[r2SCAN] RhCuAl2 (space group P2/m), on the lattice of NiCuAl2: density of states N(E) averaged over approximately EF ± 0.2 eV = 0.308 states/eV per atom, average vF = 7.547 10⁵ m/s
[WC] Ni6HgSn (space group No. 166) (remark: doubtful): density of states N(E) averaged over approximately EF ± 0.2 eV = 0.839 states/eV per atom
[r2SCAN] Sn3SiGe4 (space group No. 38) (remark: doubtful: the k-mesh, or the interpolation on it, may be too coarse): density of states N(E) averaged over approximately EF ± 0.2 eV = 0.062 states/eV per atom
[LDA] L10 NiFe, -1.2% biaxial strain in the (001) plane: density of states N(E) averaged over approximately EF ± 0.2 eV = 0.761 states/eV per atom, average vF = 3.925 10⁵ m/s, spin polarization near the Fermi level = -13.78 %, highest spin moment of any atom = 2.355 Bohr magnetons; vs measured: unstrained Fe0.5Ni0.5 (alloy, Fm-3m): ordered moment = 2.54 μB (single crystal, for Fe, 300 K, disordered, neutron scattering)
[PBEsol] IrCo3GeSi3 (space group No. 6): density of states N(E) averaged over approximately EF ± 0.2 eV = 0.456 states/eV per atom, spin polarization near the Fermi level = -22.24 %, highest spin moment of any atom = 0.321 Bohr magnetons
[PBEsol] PbGe4 (space group No. 119), +3.6% biaxial strain in the (001) plane: density of states N(E) averaged over approximately EF ± 0.2 eV = 0.150 states/eV per atom, strain energy per atom = 17.01 meV atom⁻¹, half-trace of the in-plane stress tensor (compression negative) = 2.684 GPa
[PBE] WC-type NbN (space group No. 187): density of states N(E) averaged over approximately EF ± 0.2 eV = 0.113 states/eV per atom, Drude plasma energy ħω_p averaged over directions = 1.532 eV, ab-plane unscreened plasma frequency = 1.621 eV, intraband plasma frequency ωp (E ∥ c) = 1.334 eV, direction-averaged ρλ = 63.24 10⁻¹⁶ Ω m², basal-plane ρλ = 57.03 10⁻¹⁶ Ω m²; vs measured: NbN (Fm-3m): plasma energy = 7.17 eV (film, 295 K, Drude-Lorentz fit to published optical spectra)
[PBE] Y2Zr3Al3 (space group No. 38), +2% biaxial strain in the (010) plane, other dimensions held: density of states N(E) averaged over approximately EF ± 0.2 eV = 0.895 states/eV per atom, strain energy per atom = 7.458 meV atom⁻¹, half-trace of the in-plane stress tensor (compression negative) = 2.569 GPa
[LAK] body-centered cubic Ta: density of states N(E) averaged over approximately EF ± 0.2 eV = 1.248 states/eV per atom, average vF = 5.839 10⁵ m/s
[PBEsol] BiMnO3 (space group Pm-3m) (remark: doubtful): density of states N(E) averaged over approximately EF ± 0.2 eV = 0.290 states/eV per atom
[PBEsol] In2F (space group No. 164): density of states N(E) averaged over approximately EF ± 0.2 eV = 0.282 states/eV per atom, average vF = 10.31 10⁵ m/s, G_VRH = 8.69 GPa, Hill Young's modulus EH = 24.51 GPa, second-order elastic constant C11 = 61.66 GPa, second-order elastic constant C12 = 43.38 GPa
[PBE] Hf2ZrNbN4 (space group No. 10), -1.2% biaxial strain in the (001) plane: density of states N(E) averaged over approximately EF ± 0.2 eV = 0.359 states/eV per atom, strain energy per atom = 4.876 meV atom⁻¹, half-trace of the in-plane stress tensor (compression negative) = -5.723 GPa
[PBEsol] In (space group I4/mmm): density of states N(E) averaged over approximately EF ± 0.2 eV = 0.469 states/eV per atom, average vF = 14.33 10⁵ m/s, Drude plasma energy ħω_p averaged over directions = 10.05 eV, ab-plane unscreened plasma frequency = 10.14 eV, intraband plasma frequency ωp (E ∥ c) = 9.871 eV, direction-averaged ρλ = 7.503 10⁻¹⁶ Ω m²; vs measured: plasma energy = 10.9 eV (unrestricted Drude plus two-Lorentz fit)
[PBE+D4] BaHg (space group No. 221), -1% biaxial strain in the (001) plane: density of states N(E) averaged over approximately EF ± 0.2 eV = 0.692 states/eV per atom, average vF = 6.734 10⁵ m/s, strain energy per atom = 1.140 meV atom⁻¹, half-trace of the in-plane stress tensor (compression negative) = -0.516 GPa
[r2SCAN] D022 VAl3 (space group No. 139) (remark: doubtful): density of states N(E) averaged over approximately EF ± 0.2 eV = 0.157 states/eV per atom
[LDA] ZnGeN2 (space group No. 187): density of states N(E) averaged over approximately EF ± 0.2 eV = 0.320 states/eV per atom
[SCAN] HfZr2Nb2N5 (space group I4mm), on the lattice of HfTa2Nb2N5: density of states N(E) averaged over approximately EF ± 0.2 eV = 0.310 states/eV per atom
[PBEsol+D3(BJ)] In2PSb (space group No. 160), at 2 GPa: density of states N(E) averaged over approximately EF ± 0.2 eV = 0.044 states/eV per atom
[r2SCAN] Fe (space group No. 225) (remark: doubtful): density of states N(E) averaged over approximately EF ± 0.2 eV = 1.593 states/eV per atom, average vF = 3.770 10⁵ m/s
[PBEsol] AlB2-type WB2 (space group No. 191): density of states N(E) averaged over approximately EF ± 0.2 eV = 0.454 states/eV per atom, average vF = 7.348 10⁵ m/s, G_VRH = 164.6 GPa, Hill Young's modulus EH = 425.5 GPa, second-order elastic constant C11 = 635.0 GPa, second-order elastic constant C12 = 155.4 GPa
[PBE] body-centered cubic Mo, at 4 GPa: density of states N(E) averaged over approximately EF ± 0.2 eV = 0.619 states/eV per atom, average vF = 7.966 10⁵ m/s
[r2SCAN] Cd2AsF (space group R-3m), at 10 GPa: density of states N(E) averaged over approximately EF ± 0.2 eV = 0.017 states/eV per atom
[revPBE] CoTi (space group R-3m): density of states N(E) averaged over approximately EF ± 0.2 eV = 1.020 states/eV per atom, average vF = 3.734 10⁵ m/s
[PBEsol] Re3Ir5 (space group No. 25): density of states N(E) averaged over approximately EF ± 0.2 eV = 0.709 states/eV per atom